First-principles data

r2SCAN gives HfCoSn (P-62m) a calculated energy gap of 0.00 eV.
HSE06 predicts that Sr5B2C4 (#83) has a calculated energy gap of 0.00 eV.
HSE06 gives Sr2ON2 (#141) a calculated energy gap of 1.51 eV.
r2SCAN gives trizirconium tetranitride (#62) a calculated energy gap of 1.42 eV. Experimentally, it has a band gap of 1.8 eV (optical absorption).
HSE06 predicts that (O2)Te16O32F30 (P1) has a calculated energy gap of 2.78 eV.
r2SCAN predicts that dimagnesium silicate (#1) has a calculated energy gap of 3.40 eV. Measurements on Mg2SiO4 (forsterite, Pnma) find a band gap of 8.7 eV (300 K, normal-incidence specular reflectance).
r²SCAN+rVV10 predicts that NbAsO4 (#14) (no spin) has a calculated energy gap of 2.43 eV.
HSE06 gives HgTeO2F2 (#63) a calculated energy gap of 4.72 eV.
r2SCAN gives PdNi7Co4H (#123) a calculated energy gap of 0.00 eV.
HSE06 predicts that trizinc diphosphate (#2) has a calculated energy gap of 5.20 eV.
r2SCAN predicts that BeMgO2 (#29) has a calculated energy gap of 4.48 eV.
r2SCAN predicts that CuCl2 (I41/a) has a calculated energy gap of 0.83 eV.
r²SCAN+rVV10 gives In2Zn2Se5 (#6) a calculated energy gap of 1.32 eV.
HSE06 gives MgBaNa2I6 (#7) a calculated energy gap of 4.37 eV.
HSE06 predicts that FeCoCsO4 (#33) has a calculated energy gap of 2.58 eV.
HSE06 gives BaPrZnSbO6 (R3) (remark: 4f levels left out) a calculated energy gap of 3.96 eV.
rev-vdW-DF2 gives SnPtSe3 (#62) a calculated energy gap of 0.00 eV.
r²SCAN+U predicts that AcNiO3 (Pm-3m) has a calculated energy gap of 0.00 eV.
optB86b-vdW gives TiGeSb2S6 (#182) (no spin) a calculated energy gap of 0.00 eV.
r2SCAN gives GaNb3C (#63) a calculated energy gap of 0.00 eV.
HSE06 gives Ho2Te5O13 (P-1) (remark: 4f levels left out) a calculated energy gap of 4.17 eV.
r2SCAN gives Ti4ScLuLi8Te13 (#156) a calculated energy gap of 0.00 eV.
r²SCAN+rVV10 gives Al4Si2C5 (#166) a calculated energy gap of 1.06 eV.
r²SCAN+rVV10 predicts that InHg4AsSe4 (#160) has a calculated energy gap of 0.00 eV.